Simulation summary

Calculations on cubic Sc₃BSn [Pm-3m] with PET-OMAD-S (machine-learned potential) yield a volume per atom of 19.5 Å³/atom. Measurements on it find a volume of 19.10 Å³/atom (diffraction).
Calculations on tetragonal Al₆As₅Sb [P-4m2] with PBEsol yield a C33 of 100.8 GPa, a C44 of 47.43 GPa, a Poisson's ratio (Voigt–Reuss–Hill average) of 0.271, a hardness (Vickers, empirical estimate) of 5.594 GPa, an isotropic aggregate VP of 5.566 km s⁻¹ and a transverse sound velocity vt of the polycrystalline aggregate of 3.119 km s⁻¹.